DFT results

Zn3Mn6O16 (P21) by r2SCAN+U → μ0M 0.69 T
NiTi3S6 (R-3) by r²SCAN → μ0M 0.019 T, spin polarization at the Fermi level -57 %
Ce3MgAlS7 (P63) by r²SCAN → μ0M 0.13 T
Eu2Cu6P5 (I4/mmm) by r²SCAN → μ0M 0.80 T, spin polarization at the Fermi level 38 %
CsLiNpCl6 (P-31c) by r2SCAN+U → μ0M 0.11 T
YFeRh4Ga2 (P4/mmm) by r²SCAN → μ0M 0.44 T, spin polarization at the Fermi level -56 %
Li4Ba2TlBi3 (P-4m2) by r2SCAN+rVV10 → μ0M 0.029 T, spin polarization at the Fermi level 5 %
Sr2ZnSi2 (C2/m) by r²SCAN → μ0M 0.028 T, spin polarization at the Fermi level 69 %
CeGdSe3 (Pnma) by r2SCAN+rVV10 → μ0M 0.090 T
Sr6Ir5O15 (R32) by r²SCAN → μ0M 0.033 T
MnCo3H4 (Pm-3m) by r²SCAN → μ0M 1.58 T, spin polarization at the Fermi level 0.0 %
NaTlMnCl5 (C2/c) by r2SCAN+U+rVV10 → μ0M 0.21 T
NaNp2F8 (C2/m) by r²SCAN → μ0M 0.59 T, spin polarization at the Fermi level 100 %
Sc4CBiSb (Cmcm) by r²SCAN → μ0M 0.091 T, spin polarization at the Fermi level 29 %
Rb2SrUTe4 (P2/m) by r2SCAN+rVV10 → μ0M 0.074 T
Sc6Sn2P (P-62m) by r²SCAN → μ0M 0.24 T, spin polarization at the Fermi level -33 %
Cs2ScV3F12 (R-3m) by r2SCAN+U → μ0M 0.31 T, spin polarization at the Fermi level 100 %
UBi (Pm-3m) by r2SCAN+rVV10 → μ0M 0.64 T, spin polarization at the Fermi level 52 %
TiV4W3 (P4/mmm) by r²SCAN → μ0M 0.23 T, spin polarization at the Fermi level -18 %
filled skutterudite SrFe4P12 by r²SCAN → μ0M 0.078 T, spin polarization at the Fermi level -79 %
CaIrO3 (P6322) by r²SCAN → μ0M 0.085 T, spin polarization at the Fermi level -63 % [experimental value: CaIrO3 (Cmcm): saturation moment per atom = 0.008 μB (polycrystal, 5 K, SQUID magnetometry)]
Sc6CS2 (P21/c) by r²SCAN → μ0M 0.047 T, spin polarization at the Fermi level 0.0 %
NiPd2Cu (R-3m) by r²SCAN → μ0M 0.29 T, spin polarization at the Fermi level -61 %
NiPdVSe4 (Imma) by r²SCAN → μ0M 0.14 T, spin polarization at the Fermi level 30 %